{"formula": "Li3HF2", "sg": "Immm", "xc": "HSE06 hybrid DFT", "theoretical band gap [eV]": 7.4}
{"formula": "Ag3PS4", "sg": "P-43m", "case": "+1.5% biaxial strain in the (111) plane, other dimensions held", "xc": "HSE06 hybrid DFT", "theoretical band gap [eV]": 1.2, "lab value": "unstrained Ag3PS4 (Pmn21): band gap = 2.43 eV (powder, diffuse reflectance)"}
{"formula": "In4NSbAs2", "sg": "Pmm2", "xc": "HSE06 hybrid DFT", "theoretical band gap [eV]": 0.0}
{"formula": "Y2In2AlN5", "sg": "R-3m, rhombohedral", "xc": "r²SCAN+rVV10", "theoretical band gap [eV]": 1.8}